Computed values

We ran r2SCAN on CoNiSi4 (space group P4/mmm) and found that its formation energy from the elements is -0.4 eV/atom.
When Au1 Lu1 O2 (space group R-3m) is calculated with HSE06, the high-frequency dielectric constant is 4.92, the lowest optical phonon frequency ω_opt(Γ) is 83 cm^-1 and the maximum phonon frequency ω_max at Γ (with NAC) is 677 cm^-1.
We ran r2SCAN on O3 Rb1 Ta1 (space group R3m) and found that its formation energy from the elements is -2.8 eV/atom.
When Ba2 F6 Mg1 (space group I4/mmm) is calculated with r2SCAN, the mass density is 5.15 g/cc, the ΔE vs. competing phases is 6 meV per atom and the energy of cohesion is 5.30 eV/atom.
We ran r2SCAN on Zn4Be3Si3O12S (space group P-43n) and found that its formation energy from the elements is -2.5 eV/atom.
When Ge1 Sb1 Te2 (space group R-3m) is calculated with r2SCAN, the magnetization M is 0.0 μB per atom.
We ran optB86b-vdW on tetradymite-type Sb2Te2Se (space group R-3m) and found that its volume is 31 Å3/atom. In the lab, it shows a volume of 30.32 Å³/atom (302 K, diffraction).
When orthorhombic BeSiN2 (space group Pna21) (element: Be) is calculated with r2SCAN, harmonic, the single-axis r.m.s. atomic displacement √⟨u²⟩ of Be at T = 298 K (r2SCAN meta-GGA) is 0.065 Å.
We ran r2SCAN+rVV10 on Cl1 I1 N2 Zr2 (space group R3m) and found that its volume is 19 Å3/atom.
We ran r2SCAN+rVV10 on Cu3 Te3 Y1 (space group R-3) and found that its electron density-of-states effective mass is 1.93 m0, its lightest principal electron mass is 0.60 m0, its electron effective mass in the heaviest direction is 0.83 m0, its energy of the next band above the CBM at the same k-point, relative to the CBM is 0.35 eV, its hole density-of-states effective mass is 0.71 m0 and its mh* along the lightest direction is 0.31 m0.
When Cs2 F4 Hg1 (space group I4/mmm) is calculated with HSE06, the calculated VBM–CBM gap is 3.8 eV.
We ran r2SCAN on NaCaN (space group P4/nmm) (remark: without LO-TO splitting) and found that its highest optical phonon frequency at Γ is 431 cm^-1.
We ran linear response in PBEsol on TiMo (space group Cmmm) and found that its electron-phonon coupling constant λ is 0.75.
When SrMgZn4P4 (space group C2/m) is calculated with PBEsol, the ε(0) is 31.
We ran HSE06 on AgScS2 (space group R-3m) and found that its volume is 20 Å3/atom.
When Al1 Ge2 H1 Te1 (space group P3m1) is calculated with r2SCAN+rVV10, averaged at 300 K, the mean hole effective mass mh* is 0.46 m0.